Simulation summary

Sc2Co (space group No. 140)
functional: r2SCAN+rVV10
spin magnetic moment μS on the scandium atom: 0.00 μB
spin magnetic moment μS on the cobalt atom: 0.83 μB

alpha-Sc
functional: HSE06
spin magnetic moment μS on the scandium atom: 0.46 μB

hexagonal Sc3In
functional: HSE06+D3
spin magnetic moment μS on the scandium atom: 0.42 μB
measured: ordered moment = 0.045 μB (for Sc, zero-field magnetization extrapolated to T = 0)

C14 ScFe2 (space group P63/mmc)
functional: rev-vdW-DF2
spin magnetic moment μS on the scandium atom: 0.32 μB
spin magnetic moment μS on the iron atom: 1.57 μB

cubic Laves phase ScCo2
functional: optB88-vdW
spin magnetic moment μS on the scandium atom: 0.20 μB
spin magnetic moment μS on the cobalt atom: 0.99 μB

MgCu2-type ScNi2
functional: PBE0
spin magnetic moment μS on the scandium atom: 0.00 μB
spin magnetic moment μS on the nickel atom: 0.00 μB